DFT results

According to PBE0-1/3, Zn₂PCl (I4̄2d, #122) has a volume per atom of 22 Å³ per atom.

At the r2SCAN+SOC level, a HgGeSb₂(110) slab (I4̄2d, #122) (film 11.2 angstroms in thickness) shows a CBM depth below vacuum of 4.4 eV.

According to TASK, the V(Si)⁰ defect (8-fold site) in Sr₃Si₅ (P31m, #157) (48-atom supercell) has an average DOS within approximately ±0.4 eV of the Fermi level of 0.217 states/eV per atom.

At the optB88-vdW level, a Zr₄IrGa(100) slab (I422, #97) (film 16.5 angstroms in thickness) shows an average DOS within approximately ±0.2 eV of the Fermi level of 1.054 states/eV per atom.

According to DFT-LDA, the Te(Ag) defect (site 1 of 2) in Ag₃PSe₄ (Pmn2₁, #31) (1 out of 12) (remark: doubtful: it includes the strain energy of another functional's geometry) has a substitution energy E_sub of 1.0 eV.

According to LAK, wurtzite CdSe (P63mc) has a volume per atom of 30 Å³ per atom. Experiment gives it a volume of 28.05 Å³/atom (diffraction).

According to DFT (PBEsol), Si substituting for N in SrNbNO2 (P4mm) (1 in 8) has a theoretical widest band gap in the vicinity of the Fermi level of 0.522 eV and a theoretical energy gap between occupied and unoccupied states of 0.000 eV. Measurements on undoped SrNbNO2 (alloy, I4/mcm) find a band gap of 1.9 eV (optical absorption edge).

At the BEEF-vdW level, Cr substituting for Pt in L12 Fe3Pt (Pm-3m) (1 in 8) (remark: doubtful) shows an average DOS within approximately ±0.4 eV of the Fermi level of 1.091 states/eV per atom, a spin polarisation near the Fermi level of -58.43 %, a net spin magnetization integrated over the cell of 62.63 μB and a maximum atom-resolved spin moment of 2.939 μB.

At the r2SCAN meta-GGA level, a Tc₂P₃(100) slab (C2/m, #12) (film 15.3 angstroms in thickness) shows an average nearest-neighbour interatomic distance of 2.344 Å, a slab thickness between the outermost nuclei of 13.83 Å and a separation of the closest pair of atoms of 2.225 Å.

At the HSEsol level, the (001) surface of V3B3C (Cmcm) (7.4 Å film) (remark: doubtful: it includes the strain energy of another functional's geometry) shows a surface energy σ of 3.9 J m-2.

According to PET-MAD-S 1.6 (machine-learned potential), Nb₅W₄Al (P4/mmm, #123) has a G_VRH of 60.60 GPa, an isotropic Young's modulus in the Voigt–Reuss–Hill (VRH) scheme of 162.0 GPa, an elastic tensor component C11 of 254.2 GPa, an elastic tensor component C12 of 122.2 GPa, an elastic tensor component C13 of 125.0 GPa and an elastic tensor component C33 of 231.5 GPa.

At the r2SCAN+rVV10 level, the S(Te) defect (next to 2 Mo and 1 W) in WMo₃Se₆Te₂ (Pm, #6) (1 out of 4) shows a theoretical widest band gap in the vicinity of the Fermi level of 0.932 eV and a theoretical energy gap between occupied and unoccupied states of 0.932 eV.

According to HLE17, a KCl₂(010) slab (C2/m, #12) (film 8.7 angstroms in thickness) has a CBM depth below vacuum of 5.2 eV.

According to DFT (PBEsol), a Pd₆ZnSi(100) slab (I4/mmm, #139) (film 6.1 angstroms in thickness) has a surface energy σ of 1.6 J m-2.

At the r2SCAN meta-GGA level, Sr₄In₂Au₆SnGe₇ (I4̄2m, #121) shows an average DOS within approximately ±0.4 eV of the Fermi level of 0.274 states/eV per atom and an alloy formation enthalpy from the P4̄m2 parent compounds Sr₂InAu₃Sn₄ and Sr₂InAu₃Ge₄ of 0.706 meV per atom.

At the HSE06 hybrid DFT level, the Cu(Mg) defect in cubic RbMgCl₃ (1 out of 7) (remark: doubtful: it includes the strain energy of another functional's geometry) shows a substitution energy E_sub of 4.5 eV.

According to PET-OMAD-S (machine-learned potential), the Zr(La) defect (14-fold site) in La₂In₃Al (Fmmm, #69) (1 out of 12) (remark: doubtful: it relaxed to a cell whose proportions differ from the given one's by over 8%) has a substitution energy E_sub of 1.0 eV.

At the WC level, the (001) surface of FeB (Pnma) (4.0 Å film) (remark: doubtful: it includes the strain energy of another functional's geometry) shows a surface energy σ of 3.1 J m-2.

At the HSE06 hybrid DFT level, a Cs₂KNiF₆(110) slab (Fm3̄m, #225) (film 12.5 angstroms in thickness) shows a net magnetization of 0.1 μB/atom.

According to r2SCANh, V substituting for Sb (6-fold site) in Sb4Te3 (R-3m) (1 in 16) (remark: doubtful: the moment doesn't fit the electron count, so bands are partly filled on this k-mesh) has a net spin magnetization integrated over the cell of 2.75 μB and a maximum atom-resolved spin moment of 2.594 μB.

According to LAK, the (110) surface of Al2CO (I-42d) (7.8 Å film) has a CBM depth below vacuum of 3.5 eV.

At the HSE06 hybrid DFT level, a tetragonal CsAgCl₂(100) slab (film 9.9 angstroms in thickness) shows a CBM depth below vacuum of 2.4 eV.

According to r2SCAN meta-GGA, BeP₂ (P4₁2₁2, #92) has a theoretical widest band gap in the vicinity of the Fermi level of 1.544 eV and a theoretical energy gap between occupied and unoccupied states of 1.544 eV.

According to DFT (PBEsol), the V(O)⁰ defect in alpha-UOF₄ (36-atom supercell) has a net spin magnetization integrated over the cell of 2 μB.

At the r2SCAN meta-GGA level, the (110) surface of SrAg3Ga2 (C2/m) (8.2 Å film) shows a work function Φ of 3.3 eV.

At the SevenNet-0 (machine-learned potential) level, Mn5Rh (P-62m) shows a volume per atom of 12 Å³ per atom.

According to SCAN+rVV10, a neutral Bi vacancy (site 1 of 2) in LiRuBi2O6 (R3) (30-atom cell) (remark: not the ground state) has a net spin magnetization integrated over the cell of 6 μB and a maximum atom-resolved spin moment of 1.607 μB.

At the r2SCAN meta-GGA level, the Hf(Si)⁰ defect (next to 3 Hf, 1 Nb, 9 Si and 1 Ti) in Hf₂TiNbSi₈ (C222, #21) (36-atom supercell) shows an average nearest-neighbor outward relaxation at the defect site of 0.027 Å and a largest displacement of a host atom of 0.204 Å.

According to r2SCAN+rVV10, a Nb₅VW₄(101) slab (P4/mmm, #123) (film 6.3 angstroms in thickness) has an average DOS within approximately ±0.2 eV of the Fermi level of 1.088 states/eV per atom.

At the r2SCAN+SOC level, MoPAs (C2/m, #12) shows an average DOS within approximately ±0.2 eV of the Fermi level of 0.229 states/eV per atom.

According to TM, the Ag(Mg) defect in Mg₄Pd₃In (P4/mmm, #123) (1 out of 16) (remark: doubtful: it includes the strain energy of another functional's geometry) has a substitution energy E_sub of 0.5 eV.

At the PET-MAD-S 1.6 (machine-learned potential) level, BaSrAl4S8 (C222) shows an E_form of -1.7 eV atom⁻¹.